| crystal | symmetry | system | functional | remark | result | lab value |
|---|---|---|---|---|---|---|
| InVP2Cl2 | Pm, No. 6 | biaxial ε∥ = +0.5%, (100) plane | LDA | - | theoretical band-gap energy 0.20 eV | - |
| T-lanthanum cuprate | I4/mmm, No. 139 | biaxial ε∥ = +3%, (001) plane | TPSS | - | ΔE vs. the undeformed cell 16.80 meV/atom; mean in-plane stress (negative in compression) 6.595 GPa | - |
| CaSnMoO6 | P312, No. 149 | - | MACE-MPA-0 (machine-learned potential) | - | Hill-averaged shear modulus GH 42.97 GPa; VRH Young's modulus 112.0 GPa; C11 218.6 GPa; C12 111.1 GPa; C13 53.70 GPa; C33 91.89 GPa | - |
| ordered ZnSe0.5Te0.5 | R3m, No. 160 | - | PBE0 | - | theoretical band-gap energy 2.17 eV | ZnSe0.5Te0.5 (alloy, F-43m): band gap 2.3 eV |
| TiO2 | Fd-3m | - | PBE | - | mean clamped-ion dielectric constant 3.224; polarization-averaged long-wavelength refractive index 1.796; birefringence Δn (ne − no) 0.000 | TiO2 (phase not stated): refractive index 2.71 (polymorph); TiO2 (rutile, P42/mnm): electronic permittivity 7 (single crystal, direction not clearly stated), size of the birefringence 0.29 (at 589 nm, uniaxial positive) |
| Th2Ag | I4/mcm | - | PBEsol | - | bulk modulus B 82 GPa | - |
| diindium tritelluride (In2Te3) | - | 2D sheet, lattice fixed to that of Sb2Te3 | HSE06 | - | theoretical Eg (direct) 1.542 eV | - |
| Ti2N2O | Cmc2_1, No. 36 | -1% [100] uniaxial strain | PBEsol | doubtful | directionally averaged hole effective mass (harmonic mean) 1.803 m₀ | - |
| nickel (Ni) | - | ferromagnetic order | WC | - | electronic density of states near the Fermi level (within about 0.4 eV) 1.501 states/eV per atom; DOS spin polarization near EF -66.96 %; maximum atom-resolved spin moment 0.618 Bohr magnetons | Ni (fcc, Fm-3m): ordered moment 0.6 μB (for Ni, 0 K, neutron diffraction) |
| indium bismuthide (InBi) | F-43m, No. 216 | - | LDA | - | bulk modulus B 40 GPa | - |
| TiMo3CN3 | P3m1, No. 156 | biaxial ε∥ = -1.6%, (0001) plane | PET-OMAD-S (machine-learned potential) | - | ΔE vs. the undeformed cell 9.846 meV/atom; mean in-plane stress (negative in compression) -10.36 GPa | - |
| ordered In0.125Ga0.375Al0.5N | Cm, No. 8 | +1% [001] uniaxial strain | PBEsol | - | average volume per atom 11.4 Å³ per atom | - |
| cubic perovskite cesium thallium trichloride | Fm-3m, No. 225 | -1.5% [111] uniaxial strain | SevenNet-0 (machine-learned potential) | - | ΔE vs. the undeformed cell 0.193 meV/atom; axial stress under uniaxial loading (tensile positive) -0.114 GPa | - |
| GaSb3Se3Te3 | Cm, No. 8 | - | PBE+D3(BJ) | - | formation energy -0.21 eV/atom | - |
| ordered PbZr0.5Ti0.5O3 | P4/mmm, No. 123 | - | AM05 | doubtful | directionally averaged hole effective mass (harmonic mean) 1.642 m₀ | - |
| TiWO5 | Pm | - | PBEsol | - | average volume per atom 11.9 Å³ per atom | - |
| wurtzite CdSe | P63mc | +1.5% biaxial strain in the (0001) plane, other dimensions held | PBE | - | lowest q = 0 optical phonon frequency ν_opt (minus sign if imaginary) 36.50 cm^-1 | - |
| CuAu-ordered GaAs0.5Sb0.5 | - | - | r2SCAN | - | average volume per atom 25.7 Å³ per atom | - |
| A15 Mo3Pt | Pm-3n, No. 223 | - | optB88-vdW | - | density of states at the Fermi energy 0.794 states/eV per atom | - |
| Ta3AlC2 | P6_3/mmc, No. 194 | biaxial ε∥ = -2.25%, (0001) plane | PET-OMAD-S (machine-learned potential) | - | average volume per atom 12.7 Å³ per atom | unstrained Ta3AlC2 (P63/mmc): volume 13.18 Å³/atom (293 K, diffraction) |
| La3Mg | Pm-3m | - | LDA | - | Poisson's ratio (Hill) 0.268; longitudinal sound speed in the polycrystalline material 3.267 km/s; aggregate shear-wave velocity VS 1.840 km/s; θD from elastic constants 192.2 K | - |
| indium(III) phosphide (InP) | - | biaxial ε∥ = -4.5%, (001) plane | HSE06@PBE | - | theoretical band-gap energy 1.19 eV | unstrained InP (sphalerite, F-43m): band gap 1.35 eV (at Γ) |
| Hg4PbSiP4 | Amm2 | - | r2SCAN | doubtful: the cell's symmetry or starting geometry may have kept it from a lower structure | electronic density of states near the Fermi level (within about 0.2 eV) 0.287 states/eV per atom | - |
| TaWCN | P3m1, No. 156 | - | LDA | - | electronic density of states near the Fermi level (within about 0.2 eV) 0.102 states/eV per atom | - |